## Ta6CN2(11-21) surface (P-31m, No. 162)
r²SCAN results
work function Φ: 4.30 eV

## Ca3Ga3N5 (P-1, No. 2)
GGA-PBEsol results
V/N: 13.6 Å3/atom

## orthorhombic TiNiSi (Pnma)
r²SCAN results
magnetic moment per atom: 0.00 Bohr magnetons per atom

## MgTa2N3 (P63/mcm, No. 193), carbon in an interstitial position
the study of a defect (r2SCAN, against HSE06's band edges) results
ΔEf of the defect at midgap under optimal growth conditions for its formation: 5.99 eV
formation energy of the interstitial with the Fermi level at midgap, referenced to the pure element: 5.99 eV

## Rh5Pt4(2 1 1) surface (I4/mmm, No. 139)
r²SCAN results
work function Φ: 4.92 eV

## SrRuO3 (Pnma)
r²SCAN results
V/N: 12.1 Å3/atom
observed: volume = 12.08 Å³/atom (diffraction)

## MgIn2N2 (R-3m, No. 166)
r2SCAN+rVV10 results
equilibrium crystal shape (ECS) elongation: 1.32
Wulff shape flatness: 1
surface area fraction of the dominant form on the equilibrium crystal shape: 94 %
area-weighted mean surface energy from the Wulff construction: 1.14 J/m2
formation energy of a 5 nm nanoparticle: -0.251 eV per atom
sphericity Ψ of the equilibrium particle shape: 0.82

## CaMgNi3B (P6/mmm)
r2SCAN+rVV10 results
V/N: 13.7 Å3/atom